Within r²SCAN, KLaTiO$_4$ [P4/nmm] is found to have a cell volume per atom of 14.8 Å^3/atom. When it is measured, the volume is 14.20 Å³/atom (298 K, diffraction).
KAgBi$_2$Se$_4$ [R-3m] was studied in r²SCAN, where its ΔE$_f$ equals -0.62 eV/atom.
Fe$_6$Co$_6$Ni$_4$H$_5$ [R3m] was studied in r²SCAN, where its net magnetic moment μ equals 1.38 Bohr magnetons per atom.
Rb$_2$PtSe$_2$ [Immm] was studied in HSE06, where its calculated band-gap energy equals 2.04 eV.
Within PBE, TlInTe2 [P42/mmc] is found to have a ΔE$_f$ of -0.31 eV/atom.
Within HSE06, LiTaIr$_2$ [Fm-3m] is found to have a calculated band-gap energy of 0.00 eV.
Li$_2$Co$_5$O$_8$ [C2/m] was studied in r²SCAN+U, where its cell volume per atom equals 8.8 Å^3/atom.
Within PBE, layered perovskite potassium tetrafluoronickelate(II) is found to have a cell volume per atom of 15.7 Å^3/atom. In the lab, K2NiF4 (I4/mmm) shows a volume of 14.99 Å³/atom (diffraction).